First-principles data

* TaAl2W6Ti3 (Imm2): DFT (r2SCAN) heat of formation -0.06 eV/atom
* Cu$_{3}$Ni (Pmm2, no. 25): DFT (PBEsol) heat of formation 0.02 eV/atom
* 6H-ZnS, at 3 GPa: AM05 volume 18.7 A^3/atom; vs expt.: ZnS (4-layer polytype, P63mc) at ambient pressure: volume = 19.81 Å³/atom (diffraction)
* Ta$_{2}$NbIr (Fm$\bar{3}$m, no. 225): DFT (PBEsol) electron-phonon coupling constant λ 0.325, mean free path of electrons at 300 K 17.92 nm
* Co2Ni3Ru3 (Immm): DFT (r2SCAN) magnetic moment per atom 0.70 μB/atom
* AlB$_{3}$SbAs$_{3}$ (Pm, no. 6): SCAN hole effective mass (harmonic mean over directions) 0.275 m_e
* GeInSbSe (P3m1, no. 156): BEEF-vdW softest optical mode frequency at q = 0 (negative if unstable) 38.26 cm^-1
* InAu2Bi (Pm), at 8 GPa: DFT (PBEsol) softest optical mode frequency at q = 0 (negative if unstable) 35.37 cm^-1